1. Au2Ag in I41/amd, neutral Au vacancy (next to 4 Ag and 8 Au), 24-atom cell, Ag-rich: optB88-vdW (remark: doubtful: it includes the strain energy of another functional's geometry) defect formation energy 0.43 eV
2. (1 1 0) ordered SrS₀.₂₅Se₀.₇₅ surface in P2/c, 11.0-Å-thick slab: GGA-PBEsol ionization energy 4.70 eV
3. (11-20) CaLa₂P surface in R-3m, 8.0-Å-thick slab: HISS+SOC work function 2.75 eV
4. (0 1 0) MgZrNi₂ surface in Amm2, 8.4-Å-thick slab: HSE density of states within about 0.2 eV of the Fermi level 0.512 states/eV per atom
5. (0 1 0) Cs₂NaVO₄ surface in P2₁/m, 12.3-Å-thick slab: HSE ionization energy 5.95 eV
6. ordered Si₀.₅Ge₀.₅ in Pmm2, Mg-on-Si substitution (site 3 of 5), on 1 of 16 sublattice sites: GFN1-xTB (tight binding) calculated gap between filled and empty levels 0.000 eV
7. Sr₂CaIn₂As₄ in C2/m: MS1 mean electron mass 0.33 m_e
8. (1 0 0) TbNi₂P₂ surface in I4/mmm, 3.8-Å-thick slab: HSE calculated band gap 0.00 eV
9. MnRhCoZn in F-43m: PET-OMat-S (machine-learned potential) shear modulus (Hill average) 49.45 GPa, Young's modulus (Hill average) 131.8 GPa, elastic constant C11 150.6 GPa, elastic constant C12 121.5 GPa, elastic constant C44 104.9 GPa, Poisson's ratio (Hill average) 0.333
10. (1 1 0) Sc₅Ru₄Rh surface in P4/mmm, 9.0-Å-thick slab: HSE density of states within about 0.2 eV of the Fermi level 0.539 states/eV per atom
11. (1 0 0) BaSr₃Pd surface in I4mm, 9.1-Å-thick slab: r²SCAN work function 2.52 eV
12. Fe₄RhNi₃ in Pmma, neutral Rh-on-Ni antisite (site 3 of 3), supercell size: 32 atoms, reference: pure elements: GGA-PBEsol defect formation energy 0.28 eV
13. MgHf₂Pd₉ in P4/mmm, neutral Mg-on-Hf antisite, cell size N_atoms = 24: TASK density of states within about 0.4 eV of the Fermi level 0.600 states/eV per atom
14. Ti₈MnWCo₂ in C2/m: r²SCAN mean distance from Mn to its 8 nearest neighbours 2.560 Å, mean distance from W to its 8 nearest neighbours 2.647 Å
15. RhPdZnAl in P4mm: DFT-LDA density of states within about 0.2 eV of the Fermi level 0.322 states/eV per atom, mean Fermi velocity 5.743 10⁵ m/s
16. Ba3Cr2O8 in R-3m, Fe substituting for Cr, 1 in 4: vdW-DF2 density of states within about 0.4 eV of the Fermi level 0.384 states/eV per atom, spin polarisation near the Fermi level 85.32 %, net spin moment of the cell 6.001 μB, largest spin moment on one atom 2.638 μB
17. (10-11) strontia surface in P6₃/mmc, 11.9-Å-thick slab: rMS-RPBEl (remark: doubtful: it includes the strain energy of another functional's geometry) surface energy 0.88 J/m2
18. LaRu₂Sb₂ in Cmme: vdW-DF-cx density of states within about 0.4 eV of the Fermi level 0.669 states/eV per atom
19. Bi4Se3O4 in Amm2, Sn substituting for Bi (site 1 of 3), 12.5% Sn: r²SCAN calculated gap between filled and empty levels 0.000 eV
20. ordered Cd₀.₄Hg₀.₆S₀.₄Te₀.₆ in Cm: PET-OMat-S+D3(BJ) (machine-learned potential) volume 31.0 Å³/atom
21. (0 0 1) BaPd₄B surface in Pnma, 17.9-Å-thick slab: r²SCAN+SOC (remark: doubtful: it includes the strain energy of another functional's geometry) surface energy 0.99 J/m2
22. A15 Nb₃Pb: DFT-LDA volume 18.2 Å³/atom; vs expt.: volume 18.96 Å³/atom (diffraction)
23. (10-10) Zr₃PtPd₂Zn₃ surface in P-62m, 18.5-Å-thick slab: GGA-PBEsol work function 3.95 eV
24. ScAgH4Cr2O10 in P-1, neutral H interstitial, 36-atom cell: N12-SX calculated gap between filled and empty levels 2.087 eV, net spin moment of the cell 1 μB
25. Nb₂Fe₃Co in R-3m, Ni-on-Fe substitution, on 1 of 12 sublattice sites: HSE density of states within about 0.4 eV of the Fermi level 0.589 states/eV per atom, spin polarisation near the Fermi level 40.32 %, largest spin moment on one atom 3.277 μB
26. Pb₆S₂Se₃Te in P-3m1, neutral S interstitial, cell size N_atoms = 36: HSE calculated widest gap near the Fermi level 0.705 eV, calculated gap between filled and empty levels 0.705 eV
27. ordered ZrZnGa₀.₅Al₀.₅, (11-20) film, ~8 Å thick, outermost Al replaced by Mg: AM05 work function 3.73 eV
28. (1 0 0) Ca₂CuF₈ surface in C2/m, 13.3-Å-thick slab: PBEsol+D3(BJ) calculated band gap 0.00 eV
29. Ta₂W₂Ru in I4/mmm, Fe-on-Ru substitution, on 1 of 5 sublattice sites: HSE density of states within about 0.4 eV of the Fermi level 0.295 states/eV per atom, spin polarisation near the Fermi level 3.84 %, net spin moment of the cell 1.949 μB, largest spin moment on one atom 2.632 μB
30. Ag2Cr2SnS6 in C2/m, (110) surface, 10.3 Å film: HSE electron affinity 4.60 eV
31. CuAlSSe in Cc: HLE16 mean electron mass 0.28 m_e
32. MnPd₄Zn₃ in Pmmm: PET-OMat-S (machine-learned potential) shear modulus (Hill average) 49.37 GPa, Young's modulus (Hill average) 132.1 GPa, Poisson's ratio (Hill average) 0.338, longitudinal speed of sound in a polycrystal 4.583 km/s, transverse speed of sound in a polycrystal 2.268 km/s, elastic Debye temperature 309.9 K